Simulation summary

Q: What does r2SCAN give for WAlS4 (Pmmm)?
A: The mean atomic volume is 18.7 Å^3/atom.

Task: estimate the MN12-SX result for BaGa2O4 (Pnma, orthorhombic).
Answer: calculated E_g^dir 3.932 eV

Q: What does PBEsol give for LaCoZn6 (P4/mmm, tetragonal) (remark: not the ground state)?
A: The min. optical phonon freq. at Γ (imag. as negative) is 41.94 cm⁻¹.

Q: What does M06-SX give for PI5 (P4/nmm, tetragonal) (at 4 GPa)?
A: The calculated energy gap is 0.00 eV.

Task: estimate the PBEsol result for Fe7Pd9 (I4/mmm) (remark: not the ground state).
Answer: mean atomic volume 13.4 Å^3/atom

Q: What does SOGGA11 give for C6H8Cl6Cu2N4 (P-1, triclinic) (remark: not the ground state)?
A: The largest local magnetic moment (spin contribution) is 0.535 μB.

Task: estimate the HSEsol result for L12 FePd3 (Pm-3m, cubic) (at 2.5 GPa).
Answer: magnetization M 1.15 μB per atom
Experiment gives FePd3 (Pm-3m) at ambient pressure a saturation moment per atom of 1.147 μB (experimental moment per unit cell).

Task: estimate the PBEsol result for ZrLiGe (I4/mmm, tetragonal).
Answer: electronic DOS in a window of about ±0.2 eV centered on the Fermi energy 0.391 states/eV per atom

Task: estimate the r2SCAN result for BaCeAuTe3 (Cmcm).
Answer: largest local magnetic moment (spin contribution) 0.990 μB

Task: estimate the DD-RSH-CAM+SOC result for C8H7IO2Ru (P-1, triclinic).
Answer: calculated E_g^dir 5.102 eV

Task: estimate the PET-OMat-S (machine-learned potential) result for PbWF6 (R-3, rhombohedral) (remark: doubtful: it relaxed to a cell whose proportions differ from the given one's by over 8%).
Answer: mean atomic volume 21.0 Å^3/atom

Q: What does LDA give for NaAlTe2 (I-42d, tetragonal)?
A: The min. optical phonon freq. at Γ (imag. as negative) is 33.17 cm⁻¹.

Task: estimate the PBEsol+DMFT result for ZrCrGe (I4/mmm, tetragonal) (remark: not the ground state).
Answer: largest paramagnetic-state d-shell local moment at long times 0.701 μB, maximum instantaneous local moment of a d shell 2.118 μB and mass enhancement m*/m 1.556

Task: estimate the PBEsol result for Ti4CrMoCo2 (P4/mmm, tetragonal).
Answer: polycrystalline shear wave velocity 3.027 km s⁻¹ and Θ_D (elastic) 425.1 K

Task: estimate the rVV10 result for C6H4F8N2O6 (P-1) (at 0.5 GPa) (remark: doubtful).
Answer: directionally averaged hole effective mass (harmonic mean) 6.287 m0

Task: estimate the MACE-MPA-0 (machine-learned potential) result for ordered PbZnS0.5Te1.5 (C2/m, monoclinic).
Answer: bulk modulus K 16 GPa

Task: estimate the MACE-MPA-0 (machine-learned potential) result for ordered Mg0.6Hg0.4Se (I-4m2, tetragonal).
Answer: elastic stiffness coefficient c44 22.89 GPa, ν_H 0.333, speed of sound (longitudinal, polycrystalline) 3.506 km s⁻¹, polycrystalline shear wave velocity 1.754 km s⁻¹ and Θ_D (elastic) 191.3 K

Task: estimate the rSCAN result for RbNaMnH6 (F-43m) (on the lattice of KNaMnH6).
Answer: average electron effective mass 1.96 m0

Task: estimate the WC result for YHg2Ga2 (I4/mmm, tetragonal) (on the lattice of YZn2Ga2).
Answer: electronic DOS in a window of about ±0.2 eV centered on the Fermi energy 0.249 states/eV per atom

Task: estimate the HSE06 result for Mo2Co3Pt2Ni (I-4m2, tetragonal).
Answer: calculated energy gap 0.00 eV

Task: estimate the PBEsol result for HfSi3O8 (C2/m).
Answer: calculated E_g^dir 3.425 eV

Task: estimate the RPA@r2SCAN result for IrPb (P63/mmc, hexagonal).
Answer: heat of formation 0.21 eV atom⁻¹

Q: What does r2SCAN+rVV10 give for PoSe2 (R-3m, rhombohedral) (+3% uniaxial strain along [1-100], other dimensions held)?
A: The mean distance to the closest neighbouring atom is 2.895 angstrom, the shortest bond length from Se to its first coordination sphere is 2.895 angstrom and the distance from Se to its farthest first-shell neighbor is 2.909 angstrom.

Q: What does EAM (force field) give for PtCo3Ni (R3m, rhombohedral) (+1.5% uniaxial strain along [010], other dimensions held)?
A: The strain energy is 2.218 meV per atom and the uniaxial stress (+ tensile, − compressive) is 3.920 GPa.